NbTa5IrPt in Pmm2, +2% biaxial strain in the (100) plane / PBE / volume per atom 18 Å3/atom
InGaAlAs3 in Imm2 / PBE / volume per atom 26 Å3/atom
orthorhombic AlAg in Cmmm, in the unit cell of IrAg / PBEsol / DOS within ~0.2 eV of E$_{F}$ 0.305 states/eV per atom / ⟨v$_{F}$⟩ 10.65 10⁵ m/s
orthorhombic BaPbTi$_{2}$O$_{6}$ in Pmm2 / PBEsol / calculated bandgap energy 2.0 eV
tetragonal TiHfCN in P4/mmm / PBEsol (remark: without LO-TO splitting) / highest optical phonon frequency at Γ 621 cm^-1
elpasolite-type Cs$_{2}$AgInF$_{6}$ / PBEsol / volume per atom 18 Å3/atom
trigonal AlGaP$_{2}$ in P3m1 / RPBE / lowest optical phonon frequency at Γ (imaginary shown as negative) 93.60 cm^-1 / average electronic part of the relative permittivity 9.123 / static refractive index n(0) averaged over directions 3.020
rhombohedral Fe$_{2}$Co$_{2}$Ni in R3m / BLYP / calculated bandgap energy 0.0 eV
trigonal PbSiP$_{2}$ in P3m1, +1.6% (0001) biaxial strain / PBE+D3 / strain energy 5.083 meV per atom / average of the two in-plane principal stresses (tension taken as positive) 1.880 GPa
trigonal TiMoN in P3m1, in the unit cell of TiMoC / PBEsol / calculated bandgap energy 0.0 eV
MnP-type PdGe, uniaxially strained by -2.25% along [001] / PBE (remark: doubtful: the k-mesh, or the interpolation on it, may be too coarse) / DOS within ~0.2 eV of E$_{F}$ 0.245 states/eV per atom
trigonal Mo$_{2}$Se$_{3}$Te in P3m1, uniaxially strained by -0.5% along [11-20] / GW (G0W0@LDA) (remark: doubtful) / calculated bandgap energy 0.7 eV [measured: Mo2Se3Te (alloy, P63/mmc): optical gap 1.42 eV (1 layer, photoluminescence peak)]